According to GGA-PBE, Al2Ga2N3As (#8) (uniaxial strain ∥ [001]: +1.5%) has a unit-cell parameter a of 12.53 angstrom, a b-axis lattice constant of 3.360 angstrom, a c lattice constant of 5.982 angstrom, a mass density of 4.629 g/cc, a mean nearest-neighbour (NN) spacing of 2.015 angstrom and a minimum distance from As to its nearest neighbors of 2.303 angstrom.
According to GGA-PBE, GaMo3 (#223) (in the Mn3Ga lattice) has an electronic density of states near the Fermi level (within about 0.2 eV) of 0.237 states/eV per atom.
According to HSE, Sn2Pt2S7Se (P3m1) has a calculated minimum direct energy gap of 1.936 eV.
At the GGA-PBEsol level, MnSc2O3S (#187) shows a formation energy of -2.39 eV per atom.
At the SevenNet-l3i5 (machine-learned potential) level, Ti2FeMnO6 (#146) (pressurized to 4.5 GPa) shows a volume of 10.7 Å³ per atom.
At the r²SCAN level, Ga5In5CoLa2 (#119) (biaxially strained by -0.5% in the (100) plane) shows an electronic density of states near the Fermi level (within about 0.4 eV) of 0.299 states/eV per atom, a strain energy of 0.242 meV atom⁻¹ and a mean in-plane stress (negative in compression) of -0.442 GPa.
At the GGA-PBE level, AlInO3 (#161) shows a C33 of 242.2 GPa, a C44 of 83.52 GPa, a Voigt-Reuss-Hill Poisson ratio ν_VRH of 0.264, a speed of sound (longitudinal, polycrystalline) of 7.005 km s⁻¹, a polycrystalline transverse sound velocity of 3.966 km s⁻¹ and a ΘD (elastic) of 598.9 K.
According to HSE, CeGd3O4 (#38) (pressurized to 15 GPa) has a magnetic moment per atom of 3.23 μB/atom.
According to SevenNet-l3i5 (machine-learned potential), NaO3I (#198) has a volume of 16.4 Å³ per atom. When NaO3I (Pna21) is measured, the volume is 14.94 Å³/atom (diffraction).
According to GGA-PBE, TiNbCo6 (P63/mmc) has a volume of 12.0 Å³ per atom.
At the PET-OMat-S (machine-learned potential) level, Ga10Co2ScY (#47) shows a formation energy of -0.44 eV per atom.
According to GGA-PBEsol, NiMn3N (#115) (biaxially strained by +2.4% in the (001) plane) has a strain perpendicular to the (001) plane of -1.160 %.
At the GGA-PBE level, AlGa2As3 (#44) shows a unit-cell parameter a of 4.072 angstrom, a b-axis lattice constant of 12.21 angstrom, a c lattice constant of 5.754 angstrom, a mass density of 4.540 g/cc and a mean nearest-neighbour (NN) spacing of 2.487 angstrom.
At the PET-MAD-S 1.6 (machine-learned potential) level, WHfO5 (#107) (pressurized to 3 GPa) shows a volume of 18.6 Å³ per atom.
At the GGA-PBEsol level, WCa2TeO8 (#82) (biaxially strained by -2% in the (100) plane) (remark: doubtful) shows a directionally averaged hole effective mass (harmonic mean) of 5.222 mₑ.
At the r²SCAN level, La2SbO2 (#139) shows a volume of 23.0 Å³ per atom.